formula  space group  case  measured  method  result
HfTiSe4  C2/m  -  -  r2SCAN+rVV10  formation energy per atom -1.42 eV atom⁻¹
Np-Al-Ga compound NpAlGa  P6/mmm, #191  +2.4% biaxial strain parallel to (0001)  -  PBEsol+SOC  electronic DOS in a window of about ±0.4 eV centered on the Fermi energy 1.357 states/eV per atom; highest spin magnetic moment among all atomic sites 3.273 Bohr magnetons; maximum magnitude of the site-projected orbital moment 2.445 Bohr magnetons
Mn3Fe3Ga2  Pmmm  -  -  r2SCAN-L  reflectivity at 589 nm 61.76 %; real part of the complex refractive index at 589 nm 3.120; k (589 nm) 3.958; real part of the complex refractive index at 193 nm 1.484; k (193 nm) 1.919
manganese rhodium cobalt germanide MnRhCoGe  F-43m, #216  -  -  r2SCAN-L  formation energy per atom -0.34 eV atom⁻¹
tin sulfide SnS3  P4/nmm, #129  -  -  r2SCAN  elastic stiffness coefficient c33 30.31 GPa; elastic stiffness coefficient c44 2.44 GPa; Hill-averaged Poisson ratio 0.321
Fe-Pd compound FePd8  I4/mmm, #139  keeping the FeCo8 lattice  -  PBEsol  magnetization M 0.52 Bohr magnetons per atom
manganese silicide MnSi  Pm-3m, #221  -  MnSi (B20, P213): Debye temperature = 660 K (from elastic constants)  PBEsol  elastic stiffness coefficient c44 135.3 GPa; Hill-averaged Poisson ratio 0.298; polycrystalline longitudinal sound velocity 7.894 km/s; polycrystalline transverse sound velocity 4.234 km/s; θD^el 640.8 K
iron phosphide Fe2P  I4/mcm, #140  -  Fe2P (P-62m): volume = 11.46 Å³/atom (diffraction)  PBEsol  atomic volume 10.8 Å^3/atom